DFT results

Crystal, Space group, System, Functional, Remark, Result, expt.
ScZrF6, Fm-3m, "Nb substituting for Zr, 1 in 4", MS-PBEl, doubtful: it includes the strain energy of another functional's geometry, energy of substitution 3.4 eV, -
CdHgMg2SSe3, Cm, -, r²SCAN, -, heat of formation -1.0 eV/atom, -
tetragonal V-Mo-Au compound V2MoAu(001) surface, P4/nmm, 12.3 Å thick, GGA-PBEsol, -, surface energy σ 1.5 J m⁻², -
Y2C, Fd-3m, "(001) surface, 7.7 Å film", r2SCAN+SOC, -, workfunction 2.8 eV, "Y2C (R-3m): work function 2.9 eV (polycrystal, photoelectron spectroscopy)"
Hf3RhCo2Al3, P-62m, -, GGA-PBEsol, -, density of states within about 0.2 eV of the Fermi energy 0.641 states/eV per atom; VRH shear modulus G 64.88 GPa; Hill-averaged Young's modulus 171.9 GPa; elastic constant C11 245.4 GPa; elastic constant C12 108.0 GPa; elastic constant C13 144.2 GPa, -
orthorhombic Sr-Ag-Zn-In compound Sr2Ag4Zn3In, C222, -, r2SCAN+SOC, -, density of states within about 0.4 eV of the Fermi energy 0.456 states/eV per atom, -
tetragonal Al2GaP2Sb(100) surface, I-4m2, 6.0 Å thick, DFT-LDA, doubtful: it includes the strain energy of another functional's geometry, surface energy σ 0.9 J m⁻², -
chalcopyrite GaCuS2, -, "germanium substituting for gallium, 1 of 8 replaced", mBEEF, doubtful, M_tot per cell 0.110 Bohr magnetons; maximum site-projected spin moment 0.019 Bohr magnetons, -
tetragonal Zr-Ga-Al compound ZrGa2Al(100) surface, I-4m2, 3.9 Å thick, HSE, -, calculated bandgap energy 0.0 eV, -
trigonal calcium platinum silicide Ca2Pt6Si3, P31m, "tin substituting for silicon, 1 of 9 replaced", r2SCAN+D3(BJ)-ATM, -, density of states within about 0.4 eV of the Fermi energy 0.364 states/eV per atom, -
monoclinic Ti-Ag-Al compound Ti3AgAl4, P2/m, -, r²SCAN, -, length of lattice vector a 4.927 Å; cell parameter along the b axis 2.833 Å; lattice constant c 9.440 Å, -
NiTa2O6, P42/mnm, -, EV93, -, net magnetization 0.2 μ_B/atom, -
rhombohedral ordered In0.75Al0.25N, R-3m, -, r²SCAN, -, length of lattice vector a 3.184 Å; lattice constant c 31.49 Å; density ρ 7.701 g/cm³; ⟨dNN⟩ 2.235 Å; minimum atomic pair distance r_min 2.142 Å, -
monoclinic ordered Sn0.375Ge0.4375Si0.1875, Pm, "neutral missing germanium atom (site 2 of 7), 32-atom host supercell", r²SCAN, -, mean radial shift ⟨Δr⟩ of the defect's first neighbours (negative if inward) -0.537 Å; largest displacement of a host atom 2.062 Å, -
triclinic ordered NaInAs0.75P0.25, P1, -, DFT-LDA, doubtful: it includes the strain energy of another functional's geometry, mixing enthalpy with respect to C2/m NaInP and C2/m NaInAs 0.936 meV/atom, -
hexagonal titanium niobium silicide TiNbSi(10-10) surface, P-62m, 11.7 Å thick, r2SCAN+D3(BJ), -, density of states within about 0.2 eV of the Fermi energy 0.761 states/eV per atom, -
Pd2Au, I4/mmm, "neutral Au-on-Pd antisite, 27-atom cell", r²SCAN, -, mean radial shift ⟨Δr⟩ of the defect's first neighbours (negative if inward) 0.014 Å; largest displacement of a host atom 0.018 Å, -
tetragonal Ti-Zn-Al compound Ti5Zn4Al(110) surface, P4/mmm, 4.0 Å thick, PET-OMat-S (machine-learned potential), -, surface energy σ 1.6 J m⁻², -
Ta4CN3, P-6m2, "As substituting for N (site 1 of 2), 1 in 12", HSE, -, density of states within about 0.4 eV of the Fermi energy 0.282 states/eV per atom, -
trigonal scandium carbide Sc2C, P-3m1, "lead substituting for scandium, 1 of 18 replaced", rev-vdW-DF2, -, density of states within about 0.4 eV of the Fermi energy 0.785 states/eV per atom, -
La2Ir2AlGa2, Cm, -, GGA-PBEsol, -, bulk modulus B 108 GPa, -
rhombohedral ordered ZrSe0.25S1.75, R3m, -, DFT-LDA, doubtful: it includes the strain energy of another functional's geometry, heat of formation -1.6 eV/atom, -
cubic Mg-Ti-Ir-Ga compound MgTiIrGa, F-43m, -, MVS, -, calculated largest energy gap near the Fermi level 1.238 eV; calculated occupied-unoccupied gap 1.238 eV, -
orthorhombic molybdenum cobalt germanide MoCoGe4, Pmc21, -, GGA-PBEsol, -, calculated bandgap energy 0.0 eV, -
Fe2PtNi5, Pbam, -, EAM (force field), -, cell volume per atom 11 Å³/atom, -
monoclinic ordered Al1.5In0.5O3, Cm, -, GGA-PBEsol, -, cell volume per atom 11 Å³/atom, -
V12Al3Ge, Pmmm, "Ga substituting for Al (site 2 of 2), 1 in 6", r2SCAN-L, -, density of states within about 0.4 eV of the Fermi energy 1.352 states/eV per atom, -
rhombohedral Ru-Ir compound Ru4Ir, R-3m, -, DFT-LDA, -, density of states within about 0.2 eV of the Fermi energy 1.006 states/eV per atom, -
monoclinic SnMg4TeSe4, Cm, -, PET-OMat-S (machine-learned potential), -, VRH shear modulus G 7.74 GPa; Hill-averaged Young's modulus 21.41 GPa; maximum zone-centre phonon frequency ω_max of the modelled cell 290.8 cm-1; VRH Poisson's ratio 0.383; longitudinal wave velocity of the polycrystalline aggregate 3.360 km s⁻¹; transverse elastic wave velocity in the polycrystal 1.462 km s⁻¹, -
alpha-MgCl2, -, "two-dimensional crystal, 2-layer", HSE06+D3, -, conduction band minimum below the vacuum level 1.8 eV, -
orthorhombic Cu-Au-Sn compound CuAuSn8, C222, -, DFT-LDA, doubtful: it includes the strain energy of another functional's geometry, mixing enthalpy with respect to Ccce AuSn4 and Ccce CuSn4 2.019 meV/atom, -
trigonal barium thallium arsenide BaTlAs, P3m1, -, r²SCAN, -, calculated minimum vertical band gap 1.298 eV, -